| Compound | Space group | System | lab value | Theory | Remark | Highest Γ-point phonon frequency [cm⁻¹] |
|---|---|---|---|---|---|---|
| V7AlN2 | Fm-3m | - | - | PET-MAD-S 1.6 (machine-learned potential) | without LO-TO splitting | 739 |
| Cd$_{3}$Al$_{2}$O$_{6}$ | R3m | - | - | PBEsol | without LO-TO splitting | 661 |
| BaSrCu$_{2}$S$_{2}$F$_{2}$ | P4mm | - | - | PBEsol | without LO-TO splitting | 307 |
| HfTi2Si3 | P-1 | - | - | PBEsol | without LO-TO splitting | 475 |
| C$_{5}$H$_{6}$O$_{2}$ | P2$_{1}$/c | at 4.5 GPa | - | PET-OMAD-S+D3(BJ) (machine-learned potential) | without LO-TO splitting | 3154 |
| Rb$_{2}$CuAuCl$_{2}$Br$_{4}$ | I4/mmm | - | - | PBEsol | without LO-TO splitting | 375 |
| ordered Cd$_{0.8}$Zn$_{0.2}$S | I-4m2 | - | - | PET-MAD-S 1.6 (machine-learned potential) | without LO-TO splitting | 303 |
| Ir$_{2}$PtAl$_{3}$ | P4/mmm | - | - | SevenNet-l3i5 (machine-learned potential) | without LO-TO splitting | 399 |
| C$_{34}$H$_{26}$ | P-1 | at 1.5 GPa | - | rVV10 | without LO-TO splitting | 3141 |
| 3C-SiC | - | - | highest zone-centre phonon = 797.5 cm⁻¹ (3C (zinc blende), 292 K, FTIR reflectance) | PBEsol | without LO-TO splitting | 786 |
| Sn$_{5}$OTe$_{4}$ | R-3m | - | - | MACE-MPA-0 (machine-learned potential) | without LO-TO splitting | 184 |
| La$_{4}$Ni$_{8}$AgPdSb$_{6}$ | I-42m | - | - | SevenNet-0 (machine-learned potential) | without LO-TO splitting | 232 |
| Mg2Pt9Au | P4/mmm | - | - | PBEsol | without LO-TO splitting | 294 |
| In$_{4}$B$_{3}$N$_{6}$P | R3m | - | - | PET-OMat-S (machine-learned potential) | without LO-TO splitting | 1199 |
| ordered Mg$_{0.5}$Zn$_{0.5}$Se | P-6m2 | +1% uniaxial strain along [0001] | - | PET-MAD-S 1.6+D3(BJ) (machine-learned potential) | without LO-TO splitting | 326 |
| ZnRhCo2C | P4/mmm | - | - | SevenNet-0 (machine-learned potential) | without LO-TO splitting | 580 |
| TiWCo5CuAl4 | Pmmm | - | - | MACE-MPA-0 (machine-learned potential) | without LO-TO splitting | 346 |
| CrMn$_{3}$ | Pm-3m | - | - | r²SCAN | without LO-TO splitting | 348 |
| Nb$_{11}$W | Immm | - | - | PBEsol | without LO-TO splitting | 216 |
| Mn$_{6}$C | P-31m | - | - | HSE06 | without LO-TO splitting | 747 |
| LuInH$_{4}$F$_{2}$ | I4/mmm | - | - | SevenNet-l3i5 (machine-learned potential) | without LO-TO splitting | 1734 |
| AlInSe3 | R3m | - | - | rev-vdW-DF2 | without LO-TO splitting | 325 |
| CaIn$_{2}$GeCl$_{6}$ | R3 | - | - | PET-OMAD-S (machine-learned potential) | without LO-TO splitting | 252 |
| LaIr$_{2}$SnSi | I4mm | - | - | PBEsol | without LO-TO splitting | 372 |